crystal, space group, case, functional, result, observed
Lu₂SSe₂, "Immm, no. 71", +2% uniaxial strain along [001], CAM-B3LYP, calculated Eg (direct) 5.180 eV, -
BeGeHgSe₄, "I4̄, no. 82", -, HSE06, calculated Eg (direct) 1.761 eV; harmonic mean of the directional hole effective masses 0.299 m₀, -
Mg₃S₅SeZn₃, "P1, no. 1", -, HSE06, calculated Eg (direct) 3.710 eV, -
Sr2MgSe3, P-3m1, on the lattice of Sr2MgS3, WC, calculated Eg (direct) 2.670 eV, -
CdGeI4, C2/m, at 2 GPa, HSE06, calculated Eg (direct) 2.735 eV, -
AgBrCaTe, "R3̄m, no. 166", on the lattice of CaAgTeI, LDA, calculated Eg (direct) 1.766 eV, -
ilmenite-type LiNbO3, R-3, -, HSE06, calculated Eg (direct) 5.619 eV, LiNbO3 (R3c): smallest direct gap = 4.12 eV (optical absorption)
C₆H₆IP, "P2₁/m, no. 11", at 2 GPa, HLE16, calculated Eg (direct) 3.068 eV, -
ilmenite-type CdO₃Sn, -, at 6 GPa, PBEsol, calculated Eg (direct) 1.335 eV, "CdO3Sn (ilmenite, R-3) at ambient pressure: band gap = 3.07 eV"
CuH, P63mc, -, PBEsol, calculated Eg (direct) 1.415 eV, -
NaCl-type CdS, -, at 5 GPa, r2SCANh, calculated Eg (direct) 3.364 eV, "CdS (hexagonal (wurtzite), P63mc) at ambient pressure: band gap = 2.44 eV (powder, UV-Vis diffuse reflectance)"
CaO₃Sn, "R3̄, no. 148", +1.5% shear strain between [0001] and [1-100], r2SCAN, calculated Eg (direct) 4.040 eV, -